First-principles data

HSE06 hybrid DFT predicts that CrPd5Te (P4/mmm) (at 16 GPa) has a largest spin moment on one atom of 3.759 μB.
DFT-LDA predicts that ordered Cs1.5Rb0.5IrClBr5 (Pmm2) (P = 2 GPa) (remark: doubtful: the smearing may have much effect on the result) has a largest spin moment on one atom of 0.001 μB.
r2SCAN+D3(BJ) gives C8H20AsLiO4 (C2/c) (P = 9 GPa) (remark: doubtful: the result may have an error that comes from the set-up or the analysis) a largest spin moment on one atom of 0.817 μB.
DFT (PBEsol) gives Cs2FeBrF6 (I4/mmm) (uniaxial [110] strain of +1.2%) a largest spin moment on one atom of 4.048 μB, an energy relative to the unstrained cell of 0.205 meV/atom and a uniaxial stress, positive in tension of 0.475 GPa.
SCAN predicts that VNbO4 (P21/m) (+2.25% shear strain between [001] and [100]) has a largest spin moment on one atom of 1.617 μB.
mBEEF gives Cr2OSeBr2 (Pmmn) (P = 1 GPa) a largest spin moment on one atom of 3.164 μB.
MGGAC predicts that Hf2TiTaO8 (C2/m) has a largest spin moment on one atom of 0.872 μB.
HSE06 hybrid DFT predicts that RbCrSe2 (R-3m) has a largest spin moment on one atom of 3.179 μB.
PBEsol+SOC predicts that MnWB (P4/mbm) (remark: doubtful) has a largest spin moment on one atom of 0.921 μB.
HSE06 hybrid DFT predicts that Sr3Fe3Si2NbO14 (P321) (parallel spins) (remark: doubtful: differences from other cells or methods may come from unequal k-meshes, smearings or other settings) has a largest spin moment on one atom of 3.841 μB. Measurements on Sr3Fe3Si2NbO14 (P321) find an ordered moment of 3.87 μB (for Fe, 1.8 K, neutron powder diffraction).
vdW-DF gives C4H12Cl2CoN20 (P4nc) (P = 8 GPa) a largest spin moment on one atom of 0.857 μB.
HSE06 hybrid DFT gives Rb3RhO4 (I4/mmm) ([100] axis strained by -3%, remaining dimensions unchanged) a largest spin moment on one atom of 0.920 μB.
sX-LDA gives cubic perovskite TlNiF3 (Pm-3m) (remark: not the ground state) a largest spin moment on one atom of 1.876 μB.
r2SCAN meta-GGA gives CrAsS4 (C2/m) (started as C2/m (form 1)) a largest spin moment on one atom of 2.823 μB.
r2SCAN meta-GGA gives monoclinic Gd2O3 (C2/m) a largest spin moment on one atom of 6.754 μB.
HSE06 hybrid DFT gives Sr2LaFe3O9 (P-3m1) (+0.5% biaxial strain parallel to (0001)) a largest spin moment on one atom of 3.896 μB. As measured, unstrained Sr2LaFe3O9 (phase not stated) has an ordered moment of 2.8 μB (for Fe, Fe5+ site, charge-ordered state, approximate, neutron diffraction).